{"formula": "AgGaO2", "sg": "Cmmm", "xc": "PBE", "density [g/cm3]": 5.706, "mean NN distance [angstrom]": 2.000, "lattice parameter a [angstrom]": 7.989, "lattice parameter b [angstrom]": 9.798, "cell parameter along the c axis [angstrom]": 3.117, "mean distance d_avg of the 4 nearest atoms from the Ag site [angstrom]": 2.381}
{"formula": "WS₂", "sg": "Pa3̄", "case": "at 1 GPa", "xc": "PBEsol", "calculated energy band gap [eV]": 0.00, "expt.": "WS2 (phase not stated): band gap 1.4 eV (n-type, approximate value)"}
{"formula": "GaIn₃Sc₃N₇", "sg": "R3m", "case": "+1.5% biaxial strain in the (0001) plane", "xc": "SCAN", "harmonic mean of the directional hole effective masses [m0]": 0.492}
{"formula": "AuNaClI", "sg": "Pmm2", "xc": "LDA+U", "calculated smallest direct gap [eV]": 1.085}
{"formula": "PbSnGe₂", "sg": "P4̄m2", "xc": "PBEsol", "mean atomic volume [Å³/atom]": 30.0}
{"formula": "SiO2", "sg": "Cc", "case": "-2.4% uniaxial strain along [010]", "xc": "HSE06@PBE", "calculated energy band gap [eV]": 7.60, "expt.": "unstrained SiO2 (amorphous): band gap 8.9 eV (approximate)"}
{"formula": "SnSi₅", "sg": "I4̄m2", "case": "on the lattice of GeSi5", "xc": "GFN1-xTB (tight binding)", "compression modulus [GPa]": 104}
{"formula": "alpha-cristobalite-like CO2", "sg": "P41212", "xc": "PBEsol", "mean atomic volume [Å³/atom]": 7.6, "expt.": "CO2 (Pa-3): volume 14.82 Å³/atom (150 K, diffraction)"}
{"formula": "HfZrSi2O8", "sg": "I-4m2", "case": "+1% biaxial strain in the (110) plane, other dimensions held", "xc": "PBE", "remark": "doubtful", "me* [m0]": 2.03}
{"formula": "Zr₃Hf₄N₇", "sg": "R3̄m", "xc": "rev-vdW-DF2", "mean density of states in a window of roughly ±0.4 eV centred on EF [states/eV per atom]": 0.305}
{"formula": "Zr₂HfPb₃O₉", "sg": "Cmmm", "xc": "PBEsol", "calculated smallest direct gap [eV]": 2.370}
{"formula": "Ca2Au2Pb", "sg": "P4/mbm", "case": "+2% uniaxial strain along [110], other dimensions held", "xc": "r2SCAN", "mean NN distance [angstrom]": 2.979, "distance from gold to the closest atom in its first coordination shell [angstrom]": 2.796, "largest Au–ligand distance in the first coordination shell [angstrom]": 3.230}
{"formula": "Pb₃F₅Br", "sg": "Cmc2₁", "case": "at 4.5 GPa", "xc": "LDA", "harmonic mean of the directional hole effective masses [m0]": 3.218}
{"formula": "Zn4SnSiO8", "sg": "I-4", "case": "on the lattice of Zn4GeSiO8", "xc": "PBEsol", "me* [m0]": 0.26}
{"formula": "BaAl2SnO6", "sg": "P4/mmm", "xc": "PBEsol", "mean density of states in a window of roughly ±0.2 eV centred on EF [states/eV per atom]": 0.256}
{"formula": "SiGe₅N₈", "sg": "Pm", "case": "+1.5% biaxial strain in the (001) plane, other dimensions held", "xc": "vdW-DF2", "calculated energy band gap [eV]": 2.25}
{"formula": "Sn₂AuCoZr₂", "sg": "R3m", "case": "on the lattice of Zr2IrAuSn2", "xc": "PW91", "calculated energy band gap [eV]": 0.78}
{"formula": "SnCdSe₂", "sg": "P3m1", "case": "on the lattice of CdZnSe2", "xc": "PBEsol", "wavenumber of the lowest-lying optical phonon at the Brillouin zone centre (negative if imaginary) [1/cm]": -54.97}
{"formula": "GaIn₄SbAs₄", "sg": "I4mm", "xc": "r2SCAN", "remark": "doubtful", "mean density of states in a window of roughly ±0.2 eV centred on EF [states/eV per atom]": 0.415}
{"formula": "ZrPbTe₃", "sg": "P6₃/mmc", "xc": "PBEsol", "remark": "doubtful", "mean density of states in a window of roughly ±0.2 eV centred on EF [states/eV per atom]": 0.426}
{"formula": "rutile TiO₂", "sg": "P4₂/mnm", "xc": "PET-OMAD-S (machine-learned potential)", "mean atomic volume [Å³/atom]": 10.3, "expt.": "volume 10.39 Å³/atom (300 K, diffraction)"}
{"formula": "WMoO6", "sg": "P4mm", "xc": "PBE", "mean atomic volume [Å³/atom]": 14.4}
{"formula": "β-Ge₃N₄", "sg": "P6₃/m", "xc": "HSE06@PBE", "calculated energy band gap [eV]": 3.28}
{"formula": "LaFe4P12", "sg": "Im-3", "case": "+0.5% biaxial strain in the (001) plane", "xc": "PBEsol", "remark": "doubtful", "mean density of states in a window of roughly ±0.4 eV centred on EF [states/eV per atom]": 0.293}
{"formula": "SnSiO4", "sg": "P2", "xc": "r2SCAN", "remark": "without LO-TO splitting", "top zone-centre optical mode [1/cm]": 1078}
{"formula": "B2 WMo", "sg": "Pm-3m", "case": "at 6 GPa", "xc": "revPBE", "calculated energy band gap [eV]": 0.00}
{"formula": "Tl5Cl4I", "sg": "P4/mmm", "xc": "TPSS", "remark": "doubtful: it includes the strain energy of another functional's geometry", "E_f [eV/atom]": -0.86}
{"formula": "Ga6AlN7", "sg": "C2/m", "case": "+0.5% biaxial strain in the (100) plane", "xc": "r2SCAN", "mean atomic volume [Å³/atom]": 9.3}
{"formula": "Bi₂MnTe₄", "case": "2D form, +1.5% biaxial strain in its plane", "xc": "PBE", "E_vac − E_CBM [eV]": 4.07}
{"formula": "HfSnSe4", "sg": "P-4m2", "xc": "PBE", "mean atomic volume [Å³/atom]": 25.8}
{"formula": "AlGa₃As₄", "sg": "P4̄m2", "xc": "PBE", "G_VRH [GPa]": 40.57, "Young's modulus E in the Hill approximation [GPa]": 100.2, "Poisson's ratio νH in the Hill approximation": 0.235, "Vickers hardness HV from an empirical formula [GPa]": 6.126, "longitudinal wave velocity of the polycrystalline aggregate [km s⁻¹]": 4.993}
{"formula": "Ga₃InSe₄", "sg": "P3m1", "case": "on the lattice of InGa3S4", "xc": "PBE+D3(BJ)", "mean NN distance [angstrom]": 2.459, "mean distance d_avg of the 3 nearest atoms from the Se site [angstrom]": 2.468}